crystal & space group & theory & volume [Å³ per atom] & experiment \\
\hline
AgBiS & Pnma & r²SCAN+rVV10 & 27.6 & - \\
Hg12Ga & Im-3 & DFT-r2SCAN & 25.9 & - \\
ScMoB4 & Immm, no. 71 & DFT-r2SCAN & 9.1 & - \\
WSeCl3 & C2/m, no. 12 & DFT-HSE06 & 29.7 & - \\
Rb2Pd3S4 & Fmmm, no. 69 & r²SCAN+rVV10 & 24.1 & - \\
AgHgS & C2/m, no. 12 & DFT-HSE06 & 26.0 & - \\
NbFe6Ge6 & P6/mmm, no. 191 & DFT-r2SCAN & 13.6 & volume = 13.40 Å³/atom (diffraction) \\
FeIrO4 & Cmmm & r²SCAN+U & 10.6 & - \\
Ga5As3Te3 & Cm, no. 8 & rev-vdW-DF2 & 26.9 & - \\
PdAu7 & Fm-3m & DFT-r2SCAN & 17.2 & - \\
La2Zn2O5 & Pnma, no. 62 & DFT-HSE06 & 13.9 & - \\
SrPd2Al5 & Immm & DFT-r2SCAN & 18.9 & - \\
Nb4NiSi & P4/mcc, no. 124 & DFT-r2SCAN & 15.9 & - \\
TiNb3O6 & R-3, no. 148 & DFT-r2SCAN & 13.1 & - \\
CaZr(BO3)2 & R-3, no. 148 & DFT-r2SCAN & 11.3 & - \\
PbTe2 & I4/mcm & DFT-r2SCAN & 33.8 & - \\
KYO2 & R-3m & DFT-r2SCAN & 16.0 & - \\
La4Bi3Te & I4/mmm, no. 139 & DFT-PBEsol & 34.6 & - \\
V2AlN & P63/mmc, no. 194 & DFT-PBEsol & 11.4 & - \\
AlGeTe3 & R-3, no. 148 & DFT-r2SCAN & 31.0 & - \\
Ge(CO3)2 & Pa-3, no. 205 & DFT-r2SCAN & 10.3 & - \\
MgCdSe2 & P-4m2, no. 115 & DFT-r2SCAN & 27.5 & - \\
chalcopyrite LiInSe2 & I-42d & r²SCAN+rVV10 & 25.9 & - \\
Cu2HgSnS4 & I-42m, no. 121 & DFT-r2SCAN & 21.3 & - \\